Computed values

With GFN1-xTB (tight binding), we obtain for rhombohedral Bi2Se3 a cell volume per atom of 25.7 Å3/atom. In experiments on Bi2Se3 (R-3m), the volume is 28.38 Å³/atom (diffraction). Calculations on InBi [P4/nmm, #129] with LDA yield a cell volume per atom of 28.9 Å3/atom. In the lab, it shows a volume of 29.88 Å³/atom (diffraction). With r²SCAN, we obtain for HfTaB2 [P4/mmm, #123] a cell volume per atom of 12.9 Å3/atom. Calculations on Al [Fm-3m] with LDA yield a cell volume per atom of 15.8 Å3/atom. Experimentally, it has a volume of 16.60 Å³/atom (diffraction). Calculations on W3MoC4 [Amm2, #38] with RPBE yield a cell volume per atom of 10.6 Å3/atom. Calculations on Rb2ZrF6 [P-3m1, #164] with PET-MAD-S 1.6 (machine-learned potential) yield a cell volume per atom of 17.2 Å3/atom. When it is measured, the volume is 17.60 Å³/atom (diffraction). With PET-MAD-S 1.6 (machine-learned potential), we obtain for HgTiO3 [R-3c, #167] (+2% uniaxial deformation along [1-100]) a cell volume per atom of 11.5 Å3/atom. Calculations on PtSi [P63/mmc, #194] (at p = 12 GPa) with PBEsol yield a cell volume per atom of 14.9 Å3/atom. As measured, PtSi (Pnma) at ambient pressure has a volume of 14.95 Å³/atom (diffraction). Calculations on HfGeN2 [C2/m, #12] with PBEsol yield a cell volume per atom of 12.3 Å3/atom. With vdW-DF-cx, we obtain for LiMgPtSn [F-43m, #216] a cell volume per atom of 17.1 Å3/atom. Experimentally, LiMgPtSn (F-43m) has a volume of 16.36 Å³/atom (diffraction). Calculations on Si2P2O [Cmc21] (-1% biaxial strain in the (001) plane) with MACE-MPA-0 (machine-learned potential) yield a cell volume per atom of 18.6 Å3/atom. With PBEsol, we obtain for YAlO3 [R32] (-2% biaxial strain in the (0001) plane) a cell volume per atom of 11.1 Å3/atom. As measured, unstrained YAlO3 (P63/mmc) has a volume of 12.34 Å³/atom (diffraction). With PBE, we obtain for RuZr2NbN4 [Cmmm, #65] a cell volume per atom of 11.4 Å3/atom. With revPBE, we obtain for TaNb5N6 [P-62m, #189] a cell volume per atom of 10.9 Å3/atom. With PET-OMat-S (machine-learned potential), we obtain for Sr2TiFeO6 [P4/mmm, #123] a cell volume per atom of 12.1 Å3/atom. Calculations on full-Heusler MnRh2Ge with PBE yield a cell volume per atom of 14.0 Å3/atom. Calculations on LaH2F [P6/mmm, #191] with SevenNet-0 (machine-learned potential) yield a cell volume per atom of 17.6 Å3/atom. Calculations on InBN2 [P-4m2, #115] with PBE yield a cell volume per atom of 10.2 Å3/atom. With CHGNet 0.3.0+D3(BJ) (machine-learned potential), we obtain for Cd7HgS8 [Cm, #8] a cell volume per atom of 25.4 Å3/atom. Calculations on wurtzite MgO with PBE+D3(BJ) yield a cell volume per atom of 12.2 Å3/atom. Experimentally, MgO (Fm-3m) has a volume of 9.34 Å³/atom (296 K, diffraction). Calculations on GeSi3O8 [C2] (+1% biaxial strain in the (001) plane) with SevenNet-l3i5 (machine-learned potential) yield a cell volume per atom of 15.7 Å3/atom. Calculations on WSe3 [P4/ncc] with optB88-vdW yield a cell volume per atom of 29.7 Å3/atom. With MACE-MPA-0 (machine-learned potential), we obtain for Sr2HfSnO6 [Fm-3m, #225] a cell volume per atom of 13.9 Å3/atom. With LAK, we obtain for antiperovskite Cr3GaN [Pm-3m, #221] (remark: doubtful: a missing or small moment may come from starting with too little spin, or none) a cell volume per atom of 11.4 Å3/atom. With PET-MAD-S 1.6 (machine-learned potential), we obtain for SnGe2Se3 [P-3m1, #164] (+2% (0001) biaxial strain) a cell volume per atom of 24.5 Å3/atom. With PBE, we obtain for Nb2CN [C2/m, #12] (+1.5% uniaxial deformation along [100]) a cell volume per atom of 11.2 Å3/atom. With PBE, we obtain for PbCdTe2 [I4/mcm] a cell volume per atom of 30.6 Å3/atom. With SevenNet-0 (machine-learned potential), we obtain for 2H-Ag (-1.5% (11-20) biaxial strain) a cell volume per atom of 17.9 Å3/atom. When unstrained Ag (P63/mmc) is measured, the volume is 17.81 Å³/atom (diffraction). Calculations on kappa-Al2O3 with PBE yield a cell volume per atom of 9.3 Å3/atom. Experiment gives it a volume of 8.97 Å³/atom (diffraction). With PBE+D3, we obtain for CdHgCa2S4 [P3m1] a cell volume per atom of 28.2 Å3/atom. With PBE+D3, we obtain for alpha-SnO (-3.6% (001) biaxial strain) a cell volume per atom of 17.5 Å3/atom. In experiments on unstrained SnO (P4/nmm), the volume is 17.48 Å³/atom (diffraction). Calculations on TiSi3O8 [C2, #5] with PBEsol yield a cell volume per atom of 17.2 Å3/atom.